Computed values

Calculations on VNbO4 (P2_1) with DFT (PBEsol) yield a volume of 11 Å³/atom.
Calculations on PdNiGe2 (Pmn21) with DFT (PBE) yield a volume of 15 Å³/atom.
Calculations on PbZnTe2 (P-4m2) with MACE-MPA-0 (machine-learned potential) yield a volume of 38 Å³/atom.
With r2SCAN meta-GGA, we obtain for Al2AsSb (P-4m2) (-1% biaxial strain in the (001) plane) a volume of 26 Å³/atom.
Calculations on Rb2SnBr4Cl2 (I4/mmm) with AM05 yield a volume of 35 Å³/atom.
With GFN1-xTB (tight binding), we obtain for In5GaAlN7 (R3m) (+2.4% biaxial strain in the (0001) plane) a volume of 16 Å³/atom.
With DFT (PBE), we obtain for Nb4MnSi (P4/mcc) a volume of 17 Å³/atom.
Calculations on Se (P3121) (-1% uniaxial strain along [11-20]) with PET-OMAD-S+D3(BJ) (machine-learned potential) yield a volume of 22 Å³/atom. Experimentally, unstrained Se (P3121) has a volume of 26.10 Å³/atom (diffraction).